{"formula": "Li5VP2O9", "sg": "I4/mcm, no. 140", "case": "+1% biaxial strain in the (100) plane", "xc": "DFT (PBE)", "atomic volume [Å3/atom]": 10.2}
{"formula": "BaSrHfTiO6", "sg": "Pmmm, no. 47", "xc": "r2SCAN meta-GGA", "m_e* [m_0]": 0.71}
{"formula": "MgPbTi2O6", "sg": "I4mm, no. 107", "xc": "PBE+U", "atomic volume [Å3/atom]": 13.8}
{"formula": "MnZnTe2", "sg": "R3m", "xc": "MACE-MPA-0 (machine-learned potential)", "remark": "not the ground state", "energy relative to the P-3m1 phase [meV per atom]": -144.6}
{"formula": "Co4Al3Fe", "sg": "P4/mmm, no. 123", "case": "+3% biaxial strain in the (100) plane", "xc": "DFT (PBE)", "highest spin moment of any atom [μB]": 2.797, "strain energy per atom [meV per atom]": 15.02, "average in-plane normal stress (+ tensile, − compressive) [GPa]": 7.365}
{"formula": "CdBr2", "case": "2D sheet, +1.5% biaxial strain in its plane", "xc": "DFT (PBE)", "mean distance to the closest neighbouring atom [Å]": 2.832, "thickness between the outermost atoms [Å]": 3.076, "smallest first-neighbour distance of bromine [Å]": 2.832, "maximum first-shell bond length around bromine [Å]": 2.832}
{"formula": "beta-CuCl", "case": "-2% uniaxial strain along [11-20]", "xc": "GFN1-xTB (tight binding)", "atomic volume [Å3/atom]": 20.8, "expt.": "unstrained CuCl (P63mc): volume 21.25 Å³/atom (diffraction)"}
{"formula": "Ga5C3N", "sg": "P63mc", "xc": "DFT (PBE)", "remark": "doubtful: it includes the strain energy of another functional's geometry", "formation energy [eV atom⁻¹]": 0.35}
{"formula": "Fe2Pt2PdNi3", "sg": "Pmm2, no. 25", "xc": "PET-OMat-S (machine-learned potential)", "formation energy [eV atom⁻¹]": -0.15}
{"formula": "TiMoN2", "sg": "P-6m2, no. 187", "case": "-3% biaxial strain in the (10-10) plane, other dimensions held", "xc": "optB88-vdW", "DOS within ~0.2 eV of E_F [states/eV per atom]": 0.370, "average electron speed at the Fermi level [10⁵ m/s]": 2.296}
{"formula": "Ga2AlSbAs2", "sg": "P3m1", "xc": "DFT (PBEsol)", "minimum optical phonon frequency ω_min at the Γ point (imaginary modes negative) [cm^-1]": 45.72}
{"formula": "1T-HfS2", "case": "-1.5% biaxial strain in the (0001) plane", "xc": "r2SCAN meta-GGA", "m_h* (harmonic average over directions) [m_0]": 0.620}
{"formula": "Li3Ni3TeO8", "sg": "R-3m", "xc": "PBE+U", "formation energy [eV atom⁻¹]": -1.66}
{"formula": "SnZnSe2", "sg": "P3m1", "xc": "DFT (PBEsol)", "formation energy [eV atom⁻¹]": -0.39}
{"formula": "Ba2LaNbO6", "sg": "C2/m, no. 12", "case": "+1% biaxial strain in the (001) plane", "xc": "PET-OMAD-S+D3(BJ) (machine-learned potential)", "strain energy per atom [meV per atom]": 1.388, "average in-plane normal stress (+ tensile, − compressive) [GPa]": 1.419}
{"formula": "TiBiAl2O6", "sg": "R32, no. 155", "xc": "MACE-MPA-0 (machine-learned potential)", "atomic volume [Å3/atom]": 10.4}
{"formula": "2H-WSe2", "sg": "P63/mmc, no. 194", "case": "+1.5% biaxial strain in the (0001) plane", "xc": "r2SCAN meta-GGA", "m_e* [m_0]": 0.53}
{"formula": "Ti2GeSi3", "sg": "C2", "xc": "DFT (PBEsol)", "formation energy [eV atom⁻¹]": -0.61}
{"formula": "LiSbTe2", "sg": "R3m, no. 160", "xc": "PET-OMat-S (machine-learned potential)", "remark": "without LO-TO splitting", "ω_max(Γ) [cm^-1]": 245}
{"formula": "Ga2SeS", "sg": "R3m, no. 160", "xc": "PBE+D3(BJ)", "minimum optical phonon frequency ω_min at the Γ point (imaginary modes negative) [cm^-1]": 62.40}
{"formula": "Al4PAsSb2", "sg": "P3m1, no. 156", "xc": "HSE06 hybrid DFT", "calculated band gap [eV]": 0.92}
{"formula": "NaMnP", "sg": "P4/nmm, no. 129", "case": "-1.5% biaxial strain in the (100) plane", "xc": "SevenNet-0 (machine-learned potential)", "atomic volume [Å3/atom]": 16.7}
{"formula": "TiSiC2", "sg": "P63mc, no. 186", "xc": "rSCAN", "m_h* (harmonic average over directions) [m_0]": 0.641}
{"formula": "In2Al3P2As3", "sg": "Imm2", "xc": "DFT (PBEsol)", "calculated band gap [eV]": 1.20}